Computed values

DFT-HSE06 run on Ra2ScPtO6 [Fm-3m], point defect v_Pt⁰, 40 atoms per supercell finished: density of states within about 0.4 eV of the Fermi level = 0.518 states/eV per atom
DFT-r2SCAN run on Sr3NiIrO6 [R-3c] finished: lattice constant a = 9.611 Å, lattice constant c = 11.06 Å; vs experiment: a = 9.609, c = 11.168 Å (rhombohedral K4CdCl6-type spin chain, powder, 2 K, hexagonal setting, neutron diffraction)
DFT (LDA) run on Ni3CuAl2 [P4/mmm], (101) surface, 8.2 Å film finished: surface energy = 2.87 J/m2
DFT-r2SCAN run on Hf2Ti2C3N [R-3m], point defect v_N⁰, 32 atoms per supercell finished: density of states within about 0.4 eV of the Fermi level = 0.227 states/eV per atom
DFT-HSE06 run on In2Ga2P3As [P1], point defect v_Ga⁰ (site 4 of 4), 32 atoms per supercell (remark: doubtful: the moment doesn't fit the electron count, so bands are partly filled on this k-mesh) finished: calculated widest gap near the Fermi level = 0.326 eV, calculated gap between filled and empty levels = 0.000 eV, net spin moment of the cell = 1.5 μB, largest spin moment on one atom = 0.424 μB
HSE03 run on AgAuIn4 [I422] finished: calculated band gap = 0.00 eV
DFT-HSE06 run on BaRu2O8(110) slab [C2/m], 9.4 Å thick layer finished: ionization energy = 7.13 eV
DFT-HSE06 run on Y2NiZn(110) slab [Fm-3m], 7.3 Å thick layer finished: calculated band gap = 0.00 eV
DFT-PBEsol run on V2FePt3, (010) film, ~11 Å thick ({110} of the parent tetragonal lattice), outermost Pt replaced by Pd (remark: doubtful) finished: work function = 4.52 eV
MACE-MPA-0 (machine-learned potential) run on Ca2CoC2N2 [Ibam], Ga substituting for Co, 1 in 4 finished: substitution energy = 2.44 eV
DFT-PBEsol run on MgCdZn4O6 [Pm], point defect Li_Mg, substitution level 1/4 finished: substitution energy = 2.88 eV
DFT-PBEsol run on Hg3Zn3Se4Te2 [Cm], point defect v_Te⁰ (next to 2 Hg and 2 Zn), pure-element reservoirs, 36-atom supercell finished: defect formation energy = 1.40 eV